DFT results

tetradymite-type Bi2Te2Se
functional: a Pourbaix diagram (r2SCAN+rVV10, with tabulated energies of ions and oxides)
peak proportion of atoms other than oxygen and hydrogen passing into solution or the gas phase in the −0.7 to 0.7 V window at pH 1: 100 %
volume of O-bearing solid corrosion products normalised to the parent volume where the parent is least stable in the −0.7 to 0.7 V window at pH 1: 0.0
max. ΔG_pbx (pH 1, −0.7 to 0.7 V): 0.73 eV per atom